{"formula": "Ca₅N₂S₂", "sg": "#12", "xc": "PBEsol", "volume [Å³/atom]": 20.1}
{"formula": "Hf₃S₄Se₂", "sg": "#157", "xc": "r2SCAN+D3(BJ)", "volume [Å³/atom]": 23.4}
{"formula": "Ni₃Cu", "sg": "#12", "xc": "PET-OMat-S (machine-learned potential)", "volume [Å³/atom]": 11.0}
{"formula": "Ca₆IrAg₅", "sg": "#65", "xc": "MACE-MPA-0 (machine-learned potential)", "volume [Å³/atom]": 24.5}
{"formula": "Ag2Sb2Se5S", "sg": "Cm", "xc": "PBEsol", "volume [Å³/atom]": 26.3}
{"formula": "NaS", "sg": "#139", "experiment": "NaS (R-3m): volume = 26.23 Å³/atom (diffraction)", "xc": "optB88-vdW", "volume [Å³/atom]": 28.9}
{"formula": "ordered WSe₁.₅Te₀.₅", "sg": "#10", "xc": "PET-OMAD-S+D3(BJ) (machine-learned potential)", "volume [Å³/atom]": 19.9}
{"formula": "PtCuAl3", "sg": "P3m1", "xc": "PET-OMAD-S (machine-learned potential)", "volume [Å³/atom]": 15.3}
{"formula": "Y₈Co₃IrPd₂", "sg": "#6", "xc": "HSE06", "volume [Å³/atom]": 21.9}
{"formula": "ordered Zr₀.₄Ti₀.₆N", "sg": "#71", "xc": "PBEsol", "volume [Å³/atom]": 10.4}
{"formula": "TiRu4SiGe2", "sg": "Pmmm", "xc": "r²SCAN", "volume [Å³/atom]": 13.5}
{"formula": "BaGeOsO6", "sg": "P312", "xc": "HSE06", "volume [Å³/atom]": 14.4}
{"formula": "Mg₆SSe₅", "sg": "#12", "xc": "HSE06", "volume [Å³/atom]": 19.8}
{"formula": "Ru6Al4SiGe", "sg": "C2/m", "xc": "PET-MAD-S 1.6 (machine-learned potential)", "volume [Å³/atom]": 13.1}
{"formula": "PtSnS4", "sg": "C2/m", "xc": "r2SCAN+D3(BJ)", "volume [Å³/atom]": 20.8}
{"formula": "Ti₅MnIr₆", "sg": "#10", "xc": "PBEsol", "remark": "not the ground state", "volume [Å³/atom]": 14.4}